Calculated properties

Formula & Symmetry & Case & Method & Remark & Result & measured \\
\hline
AsTe$_{3}$Y$_{4}$ (1 0 0) surface & I4/mmm, no. 139 & 6.0 Å thick film & r²SCAN+SOC & doubtful & electronic density of states near the Fermi level (within about 0.2 eV) 0.469 states/eV per atom & - \\
In2Al5As6Sb & Cm & neutral As vacancy (site 1 of 6), 42-atom cell & EV93 & doubtful & M$_{tot}$ per cell 1.003 μ_B & - \\
As$_{2}$Pd$_{7}$Zr (1 0 0) surface & I4/mmm, no. 139 & 8.1 Å thick film & PET-OMat-S (machine-learned potential) & - & surface energy σ 1.17 J/m² & - \\
cesium copper tribromide & I4/mmm, no. 139 & - & PET-OMat-S (machine-learned potential) & - & lowest optical phonon frequency at Γ (imaginary shown as negative) 19.36 cm^-1 & - \\
YPd3Au4 & Immm & (100) surface, 7.9 Å film & r2SCAN meta-GGA & - & surface energy σ 1.36 J/m² & - \\
CaLa$_{2}$O$_{2}$RhS$_{4}$ & P$\bar{1}$, no. 2 & - & TM & doubtful: it includes the strain energy of another functional's geometry & formation energy referenced to the R$\bar{3}$ phases of CaLa$_{2}$RhO$_{6}$ and CaLa$_{2}$RhS$_{6}$ -69.34 meV per atom & - \\
YAgS2 & - & (001) film, about 12 Å thick (on the ordered crystal's own axes), with Te for the outermost S & r2SCAN meta-GGA & - & ionization potential (IP) 5.78 eV & - \\
AuNb$_{4}$ & C2/m, no. 12 & - & mBEEF & - & electronic density of states near the Fermi level (within about 0.2 eV) 0.884 states/eV per atom & - \\
Ba$_{3}$In$_{7}$Mg$_{2}$ & C2/m, no. 12 & neutral In vacancy (VIn) (6-fold site), 36 atoms per supercell & r2SCAN meta-GGA & - & electronic density of states near the Fermi level (within about 0.4 eV) 0.447 states/eV per atom & - \\
GaIn$_{4}$P$_{4}$Sb & Imm2, no. 44 & - & HSE06 hybrid DFT & - & theoretical E$_{g}$^dir 0.756 eV & - \\
Mo$_{2}$Ti$_{3}$Zn (1 0 1) surface & P4/mmm, no. 123 & 9.0 Å thick film & r2SCAN meta-GGA & - & average nearest-neighbor distance ⟨d$_{NN}$⟩ 2.586 angstrom; slab thickness between the outermost nuclei 7.562 angstrom; smallest interatomic separation 2.460 angstrom & - \\
Al$_{2}$B$_{3}$N$_{5}$ & I$\bar{4}$m2, no. 119 & Si on the B site (SiB) (site 2 of 2), dopant: Si, 6.67% & DFT-LDA & - & theoretical largest gap near E$_{F}$ 2.575 eV; theoretical occupied-unoccupied gap 0.000 eV & - \\
AsCu$_{8}$ & I4/mmm, no. 139 & - & MACE-MPA-0 (machine-learned potential) & - & elastic constant C$_{44}$ 61.83 GPa; ν (Hill average) 0.366; speed of sound (longitudinal, polycrystalline) 4.472 km/s; aggregate shear-wave velocity V$_{S}$ 2.058 km/s; elastic-constant Debye temperature T$_{D}$ 297.7 K & - \\
anti-ReO3-type sodium nitride & - & neutral Na vacancy (VNa), N-rich environment, 32 atoms per supercell & DFT (PBEsol) & - & formation energy 2.13 eV & - \\
Mo$_{2}$Te$_{6}$W & P$\bar{6}$m2, no. 187 & - & HSE06 hybrid DFT & - & theoretical largest gap near E$_{F}$ 1.234 eV; theoretical occupied-unoccupied gap 1.234 eV & - \\
Si$_{3}$Sn$_{2}$ & Cm, no. 8 & In on the Sn site (InSn) (site 1 of 4), 1-in-12 replacement & r2SCAN meta-GGA & - & electronic density of states near the Fermi level (within about 0.4 eV) 0.086 states/eV per atom & - \\
MgNi$_{2}$Sb$_{2}$Ti & I$\bar{4}$2d, no. 122 & - & DFT (PBEsol) & - & enthalpy of formation -0.59 eV/atom & - \\
C$_{6}$Ti$_{3}$VZr$_{2}$ & P4/mmm, no. 123 & Hf on the Zr site ($\mathrm{Hf_{Zr}}$), 1-in-8 replacement & PET-OMat-S (machine-learned potential) & - & ΔE$_{sub}$ -0.33 eV & - \\
GeKTe$_{3}$ & P$\bar{1}$, no. 2 & - & HSE06 hybrid DFT & - & conduction-band effective mass 0.57 m_e & - \\
BaPtZn$_{3}$ (0 1 0) surface & Cmc2$_{1}$, no. 36 & 18.0 Å thick film & vdW-DF-C09 & - & electronic density of states near the Fermi level (within about 0.2 eV) 0.488 states/eV per atom & - \\
NaAuI4O12 & P1 & Ti substituting for I (site 2 of 4), 1 in 8 & DD-RSH-CAM & - & theoretical largest gap near E$_{F}$ 3.432 eV; theoretical occupied-unoccupied gap 3.432 eV; M$_{tot}$ per cell 1 μ_B; maximum atom-resolved spin moment 0.332 μ_B & undoped NaAuI4O12 (P1): band gap 2.6 eV \\
YZn$_{3}$ & Pnma, no. 62 & - & PET-OMAD-S (machine-learned potential) & - & enthalpy of formation -0.39 eV/atom & formation enthalpy -158.2 kJ/mol, or -0.4099 eV/atom (powder, 298 K, zinc vapour pressure by dew point) \\
cesium hexafluoroaurate (11$\bar{2}$0) surface & R$\bar{3}$m, no. 166 & 16.1 Å thick film & TM & doubtful: it includes the strain energy of another functional's geometry & surface energy σ 0.10 J/m² & - \\
In$_{4}$Sn$_{5}$ (0 1 0) surface & C2/m, no. 12 & 4.8 Å thick film & HSEsol & - & theoretical band gap 0.00 eV & - \\
FeMn$_{2}$O$_{6}$Ta & R3, no. 146 & Ag on the Mn site (AgMn) (site 1 of 2), 1-in-8 replacement & HSE06 hybrid DFT & - & theoretical largest gap near E$_{F}$ 1.328 eV; theoretical occupied-unoccupied gap 0.000 eV; M$_{tot}$ per cell 16 μ_B; maximum atom-resolved spin moment 4.549 μ_B & - \\
Li$_{9}$NS$_{3}$ & Pm$\bar{3}$m, no. 221 & Pb on the Li site (PbLi) (8-fold site), 1-in-36 replacement & r²SCAN+rVV10 & doubtful: the moment doesn't fit the electron count, so bands are partly filled on this k-mesh & M$_{tot}$ per cell 0.866 μ_B; maximum atom-resolved spin moment 0.068 μ_B & - \\
C$_{3}$In$_{2}$N$_{3}$Zr$_{8}$ & P$\bar{3}$m1, no. 164 & neutral Zr on the In site (ZrIn), 48 atoms per supercell & r2SCAN meta-GGA & - & electronic density of states near the Fermi level (within about 0.4 eV) 0.335 states/eV per atom & - \\
pyrite-type platinum pernitride & - & Cr on the Pt site (CrPt), 1-in-8 replacement & DFT-LDA & doubtful: the moment doesn't fit the electron count, so bands are partly filled on this k-mesh & M$_{tot}$ per cell 2.669 μ_B; maximum atom-resolved spin moment 2.638 μ_B & - \\
NbSe$_{7}$TeW$_{3}$ & P3m1, no. 156 & - & vdW-DF-cx & - & electronic density of states near the Fermi level (within about 0.4 eV) 0.279 states/eV per atom & - \\
Sc$_{3}$Se$_{2}$Si (0 1 0) surface & C2/c, no. 15 & 5.7 Å thick film & r²SCAN+SOC & - & work function Φ 3.86 eV & - \\
AlAsGaN & P222$_{1}$, no. 17 & Se on the As site (SeAs), 1-in-8 replacement & HSE12s & - & electronic density of states near the Fermi level (within about 0.4 eV) 0.058 states/eV per atom & - \\
Ag$_{3}$Ga$_{2}$Sr & P$\bar{1}$, no. 2 & neutral Ag vacancy (VAg) (next to 5 Ag and 4 Ga), 24 atoms per supercell & DFT (PBEsol) & - & electronic density of states near the Fermi level (within about 0.4 eV) 0.440 states/eV per atom & - \\